Calculated properties

BaMgYTaO6 (F-43m)
functional: DFT (r2SCAN)
calculated minimum vertical band gap: 3.520 eV

C₁₀H₁₀O₂S₂ (C2/c), -0.75% biaxial strain in the (010) plane
functional: r²SCAN+rVV10
average volume per atom: 10.0 Å³/atom
lab value: unstrained C10H10O2S2 (C2/c): volume 10.54 Å³/atom (153 K, diffraction)

Sn₃Pd₂Hf₃ (P6̄2m)
functional: DFT (r2SCAN)
average volume per atom: 20.3 Å³/atom

KRbS (Pnma)
functional: MS-PBEl
effective mass of electrons: 0.34 m_e

PdTa (P4/nmm), -2% uniaxial strain along [100]
functional: DFT-LDA
average volume per atom: 15.6 Å³/atom

WCo (Pm3̄m)
functional: DFT (PBEsol)
remark: not the ground state
crystallographic density Dx: 15.40 g/cm3
mean nearest-neighbor separation: 2.571 Å
unit-cell edge length a: 2.969 Å
average nearest-neighbor distance at the 8-coordinate W site: 2.571 Å

LaTlS2 (Imma)
functional: hybrid DFT (HSE06)
harmonic mean of the directional hole effective masses: 0.584 m_e

tetragonal SiS2 (I-42d)
functional: hybrid DFT (HSE06)
calculated energy gap: 4.28 eV

LaGaAsBi (C222₁), at 2 GPa
functional: DFT (r2SCAN)
longest La bond length in the first coordination shell: 3.469 Å
ΔV/V: -2.896 %

Pt₅Co (P4/mmm)
functional: EAM (force field)
incompressibility: 269 GPa

CuSbSe (Pmn2₁)
functional: DFT (r2SCAN)
near-Fermi-level density of states (DOS, window half-width ≈ 0.2 eV): 0.330 states/eV per atom

CaLi2Al (P63/mmc)
functional: PET-OMAD-S (machine-learned potential)
elastic modulus C44: 12.37 GPa
Poisson's ratio (Hill): 0.251
longitudinal sound speed in the polycrystalline material: 5.327 km/s
vt (polycrystal): 3.070 km/s
θD^el: 361.8 K

Hg₂TlRbSb₂ (P3̄m1), on the lattice of CsTlHg2Sb2
functional: vdW-DF2
VRH shear modulus G: 8.06 GPa
E_Hill: 20.55 GPa
elastic modulus C11: 38.08 GPa
elastic modulus C12: 18.60 GPa
elastic modulus C13: 6.91 GPa
elastic modulus C33: 15.61 GPa

Ir₃PuB₂ (P6/mmm), +2.4% biaxial strain in the (0001) plane, other dimensions held
functional: MGGAC
net spin moment: 0.88 μB per atom

Y3Te2Se2 (C2/m)
functional: r²SCAN+rVV10
average volume per atom: 29.2 Å³/atom

Sr2MgPd4Sb3 (P-4m2)
functional: DFT (r2SCAN)
formation enthalpy: -0.87 eV/atom

Pt₄Sc₅Si (P4/mmm)
functional: AM05
remark: doubtful
near-Fermi-level density of states (DOS, window half-width ≈ 0.2 eV): 0.556 states/eV per atom

SnTe (P63/mmc)
functional: MS-B86bl
average volume per atom: 32.4 Å³/atom
lab value: SnTe (Fm-3m): volume 31.11 Å³/atom (diffraction)

OsZr₂Si₂ (C2/m)
functional: MACE-MPA-0 (machine-learned potential)
incompressibility: 179 GPa

open-framework Si (Si24) (Cmcm), +1.12% shear strain between [010] and [100]
functional: hybrid DFT (HSE06)
calculated energy gap: 1.06 eV
lab value: unstrained Si (Cmcm): band gap 1.29 eV (powder, optical absorption edge)

InPt₃ (I4/mmm)
functional: DFT (PBEsol)
near-Fermi-level density of states (DOS, window half-width ≈ 0.2 eV): 0.886 states/eV per atom
Fermi velocity averaged over the Fermi surface: 3.375 10⁵ m/s

Cu₃Ag₃Co₂ (Amm2)
functional: DFT-LDA
near-Fermi-level density of states (DOS, window half-width ≈ 0.2 eV): 1.051 states/eV per atom
spin polarization near the Fermi level: -70.51 %
maximum spin magnetic moment on a single atom: 1.364 Bohr magnetons

AlGd₃O (P4̄m2), at 6 GPa
functional: HSE12s
net spin moment: 0.00 μB per atom

AuHfGeSi (P4/nmm)
functional: DFT (r2SCAN)
formation enthalpy: -0.31 eV/atom